Simulation summary

Hf2TiMoN2 in Amm2, No. 38 was studied in DFT-PBEsol, where its near-Fermi-level density of states (DOS, window half-width ≈ 0.2 eV) equals 0.541 states/eV per atom. Sr3Ge2O7 in I4/mmm (+3% uniaxial strain along [110]) was studied in DFT (r2SCAN), where its average lateral strain equals -0.548 %. Ge7S2Se2Te3 in R-3m, No. 166 was studied in DFT (r2SCAN) (remark: doubtful: the gap is so narrow that the bands may be inverted), where its directionally averaged hole effective mass (harmonic mean) equals 0.022 m_0. Within AM05, CrPt4RhP in P4/mmm, No. 123 is found to have a near-Fermi-level density of states (DOS, window half-width ≈ 0.2 eV) of 1.095 states/eV per atom, a spin polarisation in the vicinity of the Fermi level of 71.60 % and a largest local spin magnetic moment μ_spin of 2.568 μ_B. Within RPA@r²SCAN, ZnTiGa2 in P4/mmm is found to have a ΔH_f of -0.39 eV/atom. SO2 in Aea2 (-0.8% uniaxial strain along [100]) was studied in r²SCAN+D3(BJ) (remark: doubtful: two programs disagree under rev-vdW-DF2), where its atomic volume equals 16.8 Å^3/atom. Measurements on unstrained SO2 (Aea2) find a volume of 18.45 Å³/atom (143 K, diffraction). LaO3 in Cmcm, No. 63 was studied in DFT-PBEsol, where its near-Fermi-level density of states (DOS, window half-width ≈ 0.2 eV) equals 0.212 states/eV per atom. Within DFT-PBEsol, Pb5Si4C3 in Pm, No. 6 is found to have a near-Fermi-level density of states (DOS, window half-width ≈ 0.4 eV) of 0.281 states/eV per atom. Within PET-OMat-S (machine-learned potential), Sc4CoCu2Ga in R-3m, No. 166 is found to have an atomic volume of 17.1 Å^3/atom. Within DFT-PBEsol, W2Au10Zn3Pd in Amm2, No. 38 (biaxial ε_∥ = -0.5%, (001) plane) is found to have an atomic volume of 16.0 Å^3/atom. Al2PSb in I-42d, No. 122 (under uniaxial strain of -1.6% in the [100] direction) was studied in hybrid DFT (HSE06), where its conduction-band effective mass equals 0.33 m_0. Within SCAN, Mo2IrO6 in P-3m1, No. 164 (under 7.5 GPa pressure) (remark: not the ground state) is found to have a magnetization M of 0.43 μ_B/atom. Na2ScH5 in P4/mmm, No. 123 was studied in AM05, where its conduction-band effective mass equals 0.94 m_0. Within PET-OMAD-S (machine-learned potential), Ag3TlGa2Te6 in I-4, No. 82 is found to have an atomic volume of 31.4 Å^3/atom. Within MACE-MPA-0 (machine-learned potential), Sc3Mn2Pd in P4/mmm is found to have a lowest zone-center optical phonon frequency (negative if imaginary) of 86.50 cm-1. Within hybrid DFT (HSE06), MnGa4 in Im-3m (+2% biaxial strain in the (110) plane) (remark: not the ground state) is found to have a computed band gap E_g of 0.00 eV. In experiments on unstrained MnGa4 (Im-3m), the band gap is 0 eV (a metal, no gap). Within DFT (LDA), Zr5Ru4Co in P4/mmm, No. 123 (under 12 GPa pressure) (remark: doubtful) is found to have a near-Fermi-level density of states (DOS, window half-width ≈ 0.2 eV) of 0.455 states/eV per atom. MoNi5Al4 in P4/mmm, No. 123 (biaxial ε_∥ = +1%, (001) plane) was studied in MVS, where its near-Fermi-level density of states (DOS, window half-width ≈ 0.2 eV) equals 0.617 states/eV per atom. BaLaS2Cl in P4/nmm, No. 129 was studied in DFT (r2SCAN), where its computed lowest direct bandgap equals 0.505 eV. Within SevenNet-0 (machine-learned potential), Hf2Ti2BiSb in I4mm is found to have a compression modulus of 113 GPa. Within DFT-PBE, LaVRhSn4 in Pnma, No. 62 is found to have an atomic volume of 23.0 Å^3/atom. Within PET-OMAD-S (machine-learned potential), Hf3TiRh4Si4 in Cm, No. 8 is found to have an atomic volume of 15.1 Å^3/atom. Sn2TeO5 in P-421c, No. 114 was studied in DFT (LDA), where its directionally averaged hole effective mass (harmonic mean) equals 3.660 m_0. Within HISS+SOC, BaCaTaNbO6 in F-43m, No. 216 (under uniaxial strain of +3% in the [001] direction, other dimensions fixed) is found to have a near-Fermi-level density of states (DOS, window half-width ≈ 0.2 eV) of 0.239 states/eV per atom, a ΔE vs. the undeformed cell of 11.96 meV/atom and a uniaxial stress (+ tensile, − compressive) of 9.334 GPa. Within GFN1-xTB (tight binding), In2GaBN4 in Amm2 (remark: doubtful: it relaxed to a cell whose proportions differ from the given one's by over 8%) is found to have an atomic volume of 12.9 Å^3/atom. BaCu2S2 in I4/mmm, No. 139 (under uniaxial strain of -0.75% in the [110] direction) was studied in DFT (r2SCAN), where its ΔE vs. the undeformed cell equals 0.239 meV/atom and its uniaxial stress (+ tensile, − compressive) equals -0.497 GPa. WCrPt6 in Pmm2 was studied in DFT-PBEsol, where its magnetization M equals 0.00 μ_B/atom. Within MACE-MPA-0 (machine-learned potential), BaMgZnGa2 in F222 is found to have an atomic volume of 24.5 Å^3/atom. hexagonal delafossite YCuO2 (biaxial ε_∥ = -1.2%, (10-10) plane) was studied in hybrid DFT (HSE06), where its conduction-band effective mass equals 0.72 m_0. Within DFT-PBEsol, Hf5Ga2N3 in R-3m, No. 166 is found to have a near-Fermi-level density of states (DOS, window half-width ≈ 0.2 eV) of 0.330 states/eV per atom. Within rSCAN, V4GaB in P4/mcc, No. 124 is found to have a near-Fermi-level density of states (DOS, window half-width ≈ 0.4 eV) of 0.633 states/eV per atom. KBrI6 in R-3m was studied in DFT (r2SCAN) (remark: doubtful: it relaxed to a cell whose proportions differ from the given one's by over 8%), where its ΔH_f equals -0.66 eV/atom.